{"compound": "lithium nickel phosphate", "space_group": "Cmcm, #63", "method": "r2SCAN+U", "K_0 [GPa]": 134, "experiment": "LiNiPO4 (Pnma): bulk modulus = 94 GPa (powder, synchrotron XRD in a diamond anvil cell to 39.7 GPa)"}
{"compound": "hardystonite (Ca2ZnSi2O7)", "method": "r2SCAN", "K_0 [GPa]": 100}
{"compound": "MnPd5Bi", "space_group": "P4/mmm, #123", "method": "r2SCAN", "K_0 [GPa]": 135}
{"compound": "LaVON", "space_group": "P4/nmm, #129", "method": "r2SCAN", "K_0 [GPa]": 131}
{"compound": "double perovskite Sr2AlSbO6", "method": "r2SCAN", "K_0 [GPa]": 177}
{"compound": "Ba2Zr6BCl17", "space_group": "I4/m, #87", "method": "r2SCAN+rVV10", "K_0 [GPa]": 25}
{"compound": "Ba2In2Sn2As", "space_group": "C2/m, #12", "method": "r2SCAN", "K_0 [GPa]": 29}
{"compound": "Mn2Cu3Au4", "space_group": "C2/m, #12", "method": "r2SCAN", "K_0 [GPa]": 141}
{"compound": "FeIrO5", "space_group": "P-1, #2", "method": "r2SCAN+U", "K_0 [GPa]": 94}
{"compound": "Hf3ZrPt4", "space_group": "Pm, #6", "method": "r2SCAN", "K_0 [GPa]": 187}
{"compound": "tricalcium diantimonide", "space_group": "Pnma, #62", "method": "r2SCAN+rVV10", "K_0 [GPa]": 39}
{"compound": "ZrNiAuAl", "space_group": "P-3m1, #164", "method": "r2SCAN", "K_0 [GPa]": 153}
{"compound": "Ba14Sn3As12", "space_group": "R3, #146", "method": "r2SCAN+rVV10", "K_0 [GPa]": 36}
{"compound": "Sc2Ir2Ga3", "space_group": "C2/m, #12", "method": "r2SCAN", "K_0 [GPa]": 133}
{"compound": "Ca2Rh3Ir2B4", "space_group": "Fmmm", "method": "r2SCAN", "K_0 [GPa]": 183}
{"compound": "Zr10Si3Sb3", "space_group": "P-62m, #189", "method": "r2SCAN", "K_0 [GPa]": 121}